Benchmark for open-framework Si (Si24)

Density: expt.: 2.163 g/cm³ (Si24) | calculated: LAK 2.13 g/cm³; r2SCAN 2.15 g/cm³; r2SCAN+rVV10 2.16 g/cm³; PBE 2.119 g/cm³; PBEsol 2.163 g/cm³; HSE06 2.155 g/cm³
Band gap: expt.: 1.3 eV (open-framework Si24, quasidirect); 1.35 eV (Si24, quasi-direct) | calculated: RS-DDH 0.93 eV; sX-LDA 0.72 eV; GW (G0W0 from r2SCAN) 1.05 eV; r2SCAN 0.70 eV; LDA 0.40 eV; HSE06@PBE 1.06 eV; RPBE 0.59 eV; GW (G0W0 from PBE) 1.00 eV; PBE 0.51 eV; MS0 1.08 eV; DD-RSH-CAM 0.99 eV; N12-SX 1.12 eV; PBEsol 0.40 eV; HSE06 1.04 eV
Direct gap: expt.: 1.39 eV (smallest direct gap, powder, optical absorption edge); 1.51 eV (smallest direct gap, single crystal, optical absorption) | calculated: evGW0@r2SCAN 1.13 eV; GW (G0W0 from PBE) 1.11 eV; DD-r2SCANH 1.17 eV; HSE06 1.12 eV; mBJ 1.20 eV; LDA 0.50 eV; PBE 0.59 eV; PBEsol 0.48 eV; GW (G0W0 from r2SCAN) 1.13 eV; N12 0.63 eV; PBE+D2 0.56 eV; r2SCAN 0.78 eV; B3LYP 1.79 eV; revTPSS 0.56 eV